First-principles data

| crystal | space group | system | lab value | method | remark | result |
|---|---|---|---|---|---|---|
| Mo2WNbS8 | Pmm2, No. 25 | - | - | DFT (r2SCAN) | doubtful: it includes the strain energy of another functional's geometry | energy of formation -1.00 eV per atom |
| chalcopyrite zinc germanium diphosphide | - | - | hole mass 0.5 m_e (chalcopyrite) | r2SCAN+rVV10 | - | hole mass (harmonic mean over directions) 0.208 m_e |
| otavite (CdCO3) | R-3c | -3.6% biaxial strain in the (10-10) plane, other dimensions held | - | PBE+D3 | - | energy relative to the unstrained cell 22.77 meV/atom; mean in-plane stress, positive in tension -9.404 GPa |
| LiF | Fm-3m | - | formation enthalpy -3.192 eV/atom (298 K) | DFT (LDA) | - | energy of formation -3.22 eV per atom |
| TbFe4Sb8 | I4/mmm | - | - | DFT (PBE) | - | energy of formation 0.22 eV per atom |
| Hf5N5O2 | C2/m, No. 12 | -1.6% (001) biaxial strain | - | PET-OMat-S (machine-learned potential) | - | energy relative to the unstrained cell 10.09 meV/atom; mean in-plane stress, positive in tension -8.718 GPa |
| ordered In0.75Ga0.25Te | - | freestanding sheet, ε_biax = -3% in plane | - | PBE+D3(BJ) | - | theoretical smallest direct gap 1.374 eV |
| VGaS2Se2 | P-6m2, No. 187 | - | - | r2SCAN+rVV10 | doubtful: it includes the strain energy of another functional's geometry | energy of formation -0.50 eV per atom |
| ordered Cd0.625Hg0.375Te | Pm, No. 6 | -1.5% (010) biaxial strain | - | Stillinger-Weber (force field) | - | volume 33.3 Å³ per atom |
| SnPbS2 | Pmm2, No. 25 | - | - | MACE-MPA-0 (machine-learned potential) | - | lowest optical phonon at the zone centre (negative if imaginary) -89.95 cm⁻¹ |
| 21R-SiC | R3m | +1.5% uniaxial strain along [1-100] | unstrained SiC (P3m1): volume 10.33 Å³/atom (diffraction) | MEAM (force field) | - | volume 10.4 Å³ per atom |
| ordered PtNiGe0.5Si1.5 | Pm, No. 6 | +1% axial strain in the [010] direction | - | DFT (r2SCAN) | - | density of states within about 0.2 eV of the Fermi level 0.219 states/eV per atom |
| ordered Ba0.5Sr0.5HfO3 | Amm2, No. 38 | - | - | DFT (PBEsol) | - | mean electron mass 0.58 electron masses |
| YSc3AlN5 | R3m | - | - | DFT (PBE) | - | volume 11.5 Å³ per atom |
| half-Heusler ScPtSb | F-43m | - | - | DFT (LDA) | - | theoretical smallest direct gap 1.237 eV |
| ordered Sn0.5Ge0.5Se0.75Te0.25 | Pm, No. 6 | +0.75% (001) biaxial strain | - | rev-vdW-DF2 | - | energy relative to the unstrained cell 0.518 meV/atom; mean in-plane stress, positive in tension 0.543 GPa |